First-principles data

Compound	Space group	System	Method	Remark	Result	experiment
monoclinic perovskite BiMnO3	C2/c	-	RPBE	-	net spin moment 0.8 μB/atom	saturation moment per atom = 0.72 μB (monoclinic perovskite)
Na2IrO3	C2/m	-	vdW-DF3-opt2	without LO-TO splitting	highest optical phonon frequency at Γ 530 1/cm	-
K4Ge(P2S6)2	C2/c	-	HSE06	-	a-axis length 12.688 angstrom; unit cell dimension b 8.122 angstrom; cell length c 23.596 angstrom; lattice angle β 101.63 °	-
Rb2TeI6	Fm-3m	-	r²SCAN+D3	-	E_f -0.9 eV atom⁻¹	-
GaS9SbSm4	Aea2	-	B3LYP	-	a-axis length 13.854 angstrom; unit cell dimension b 14.410 angstrom; cell length c 14.646 angstrom	a = 13.64, b = 13.983, c = 14.166 Å (293 K, diffraction, on the paper's own axes)
wurtzite-stannite Cu2CdGeS4	Pmn21	-	SCAN	-	E_f -0.5 eV atom⁻¹	-
LaO3Rh	Pnma	-	r²SCAN	-	calculated minimum vertical gap between the valence and conduction bands 0.84 eV	band gap = 1.35 eV
FeNaO2	Pna21	-	HSEsol	-	cell volume per atom 13 Å^3/atom	volume = 13.60 Å³/atom (diffraction)
orthorhombic SeSn	Pnma	-	PBEsol	-	incompressibility 37 GPa	bulk modulus = 31.1 GPa (alpha-SeSn, GeS type, orthorhombic Pnma, synchrotron powder XRD in DAC)
scheelite-type O4SrW	-	-	revPBE+D3	without LO-TO splitting	highest optical phonon frequency at Γ 905 1/cm	highest zone-centre phonon = 921 cm⁻¹ (room-temperature Raman scattering)
Bi2CaMg2	P-3m1	-	B3LYP	-	cell volume per atom 31 Å^3/atom	volume = 29.76 Å³/atom (diffraction)
Au2Zr	I4/mmm	-	r²SCAN	-	spin moment of zirconium 0.21 μ_B	-
Ca2N	R-3m	-	revTPSS	-	G (polycrystalline average) 15.9 GPa; isotropic Young's modulus 41.5 GPa; isotropic Poisson's ratio 0.304; C11 104 GPa; C12 27.9 GPa; C13 5.6 GPa	-
B2CNi2Tm	I4/mmm	-	r²SCAN	-	a-axis length 3.464 angstrom; cell length c 10.494 angstrom	a = 3.487, c = 10.586 Å (295 K, neutron diffraction)
B2Bi2O7Zn	Pba2	-	PBE	-	incompressibility 88 GPa	-
1T-Se2Sn	-	-	vdW-DF2	-	cell volume per atom 30 Å^3/atom	volume = 25.73 Å³/atom (diffraction)
Mg10Si3O14(OH)4	Pnn2	-	HSEsol	-	calculated band gap Eg 7.2 eV	-
As2Mn2Zn	P-3m1	-	rVV10	-	a-axis length 3.896 angstrom; cell length c 6.951 angstrom	a = 4.099, c = 6.572 Å (diffraction)
marcasite-type RuAs2	Pnnm	-	rev-vdW-DF2	-	cell volume per atom 17 Å^3/atom	volume = 16.61 Å³/atom (diffraction)
AgLaSb2	P4/nmm	-	BLYP	-	E_f -0.7 eV atom⁻¹	-
cubic SnTe	-	-	revPBE	negative for an imaginary frequency, so the structure is unstable in this method; without LO-TO splitting	highest optical phonon frequency at Γ -55 1/cm	zone-centre TO phonon = 3.2 meV (rock salt, 4 K)
antifluorite Mg2Pb	-	-	r²SCAN0	-	calculated minimum vertical gap between the valence and conduction bands 1.58 eV	-
Li2In2SiSe6	Cc	-	BLYP	-	a-axis length 13.205 angstrom; unit cell dimension b 7.711 angstrom; cell length c 13.151 angstrom; lattice angle β 109.70 °	a = 12.621, b = 7.379, c = 12.58 Å (single crystal, 296 K, single-crystal diffraction, on the paper's own axes)
PtTe	R-3m	-	revPBE+D3	-	cell volume per atom 22 Å^3/atom	volume = 22.65 Å³/atom (diffraction)
SbSBr	Pnma	-	vdW-DF-cx	-	a-axis length 8.161 angstrom; unit cell dimension b 3.924 angstrom; cell length c 9.746 angstrom	a = 8.178, b = 3.934, c = 9.7 Å (diffraction, on the paper's own axes)
skutterudite As3Co	Im-3	-	PBE+U	-	cell volume per atom 18 Å^3/atom	volume = 17.26 Å³/atom (diffraction)
MnPSe3	R-3	-	RPBE	it relaxed far from the starting structure	a-axis length 6.487 angstrom; cell length c 26.130 angstrom	a = 6.387, c = 19.996 Å (rhombohedral layered van der Waals, hexagonal setting, diffraction)
paraelectric CsH2O4P	-	-	SCAN	-	cell volume per atom 14 Å^3/atom	volume = 14.67 Å³/atom (diffraction)
rutile O2Ti	-	-	r²SCAN0	-	optical dielectric constant 5.64	electronic permittivity = 7.37 (rutile, weighted mean over directions)
B3Cr5	I4/mcm	-	r²SCAN+rVV10	-	E_coh 5.01 eV atom⁻¹	-
hexagonal B2V	-	-	HSE06+D3	-	E_f -0.9 eV atom⁻¹	formation enthalpy = -203.9 kJ/mol (hexagonal)
Bi3O4Cl	C2/c	on the r2SCAN structure	G₀W₀@r²SCAN	-	calculated minimum vertical gap between the valence and conduction bands 4.10 eV	-